Calculated properties

compound; symmetry; case; method; remark; top optical phonon [cm⁻¹]; observed
SnCs2BrCl3I2; #42; biaxially strained by +3% in the (100) plane; r²SCAN; without LO-TO splitting; 274; -
MgAs4O8; #2; -; r²SCAN; without LO-TO splitting; 740; -
Ga2Al2PN3; R3m; -; PET-MAD-S 1.6 (machine-learned potential); without LO-TO splitting; 748; -
Ag5ZrO3; #157; -; HSE; without LO-TO splitting; 707; -
Sr2OI2; #72; -; r²SCAN; without LO-TO splitting; 451; -
Sc4La; #139; +1.2% [001] uniaxial strain; SevenNet-l3i5 (machine-learned potential); without LO-TO splitting; 174; -
RuLaBa2O6; #148; +2% [11-20] uniaxial strain; GGA-PBEsol; "not the ground state; without LO-TO splitting"; 722; -
Ru2NiAl3; P4/mmm; -; SevenNet-l3i5 (machine-learned potential); without LO-TO splitting; 360; -
AlGa3N3As; #6; -; SevenNet-0 (machine-learned potential); without LO-TO splitting; 522; -
Be4IrGa; F-43m; -; GGA-PBEsol; without LO-TO splitting; 792; -
RhIr2Ta3Zr6; #65; biaxially strained by +2.25% in the (100) plane; PET-OMAD-S (machine-learned potential); without LO-TO splitting; 199; -
LaGe5; #71; biaxially strained by +0.75% in the (100) plane; PET-OMat-S (machine-learned potential); without LO-TO splitting; 201; -
VCoSb; F-43m; at 2.5 GPa; GGA-PBEsol; without LO-TO splitting; 262; -
Mg5STe4; #44; -; PET-OMAD-S (machine-learned potential); without LO-TO splitting; 324; -
AgTlGeF6; P312; -4.5% biaxial strain in the (0001) plane, other dimensions held; r²SCAN; without LO-TO splitting; 619; -
GaIn3As4; #115; biaxially strained by -0.75% in the (110) plane; BEEF-vdW; without LO-TO splitting; 230; -
Ga3InSb3As; #25; -; r²SCAN; without LO-TO splitting; 237; -
Al3B3P4As2; P3m1; -; r²SCAN; without LO-TO splitting; 754; -
AuZnAl4; I41/amd; -; SevenNet-0 (machine-learned potential); without LO-TO splitting; 283; -
SnPt2Au; #123; -; r²SCAN; without LO-TO splitting; 154; -
NOClF4; #108; -; rVV10; without LO-TO splitting; 2139; -
Cu3Au-type SnNi3; -; -; r²SCAN; without LO-TO splitting; 261; -
Zn4SSe2Te; P4/mmm; -; GGA-PBEsol; without LO-TO splitting; 271; -
Sn2GaMn6Si3; #65; at a pressure of 4 GPa; MACE-MPA-0 (machine-learned potential); "doubtful: it relaxed to a cell whose proportions differ from the given one's by over 8%; without LO-TO splitting"; 292; -
ThAgLiK2O4; #8; -; MACE-MPA-0 (machine-learned potential); without LO-TO splitting; 574; -
Sn2CdBeAs4; #82; -; GGA-PBEsol; without LO-TO splitting; 490; -
Ta2As; #189; -; PET-MAD-S 1.6 (machine-learned potential); without LO-TO splitting; 287; -
InCuPdHf; #216; biaxially strained by +1.5% in the (110) plane; HSE; without LO-TO splitting; 161; -
Bi2Ti4O11; C2/m; -2% biaxial strain in the (001) plane; PET-OMat-S (machine-learned potential); without LO-TO splitting; 863; -
rock-salt CsF; Fm-3m; -; GGA-PBEsol; without LO-TO splitting; 115; CsF (Fm-3m): highest zone-centre phonon 127 cm⁻¹ (film, far-infrared transmission)
CdK2RbCsAs2; #160; -; GGA-PBEsol; without LO-TO splitting; 257; -
Ag2GaBO4; I-4; -0.75% biaxial strain in the (001) plane; r²SCAN; without LO-TO splitting; 885; -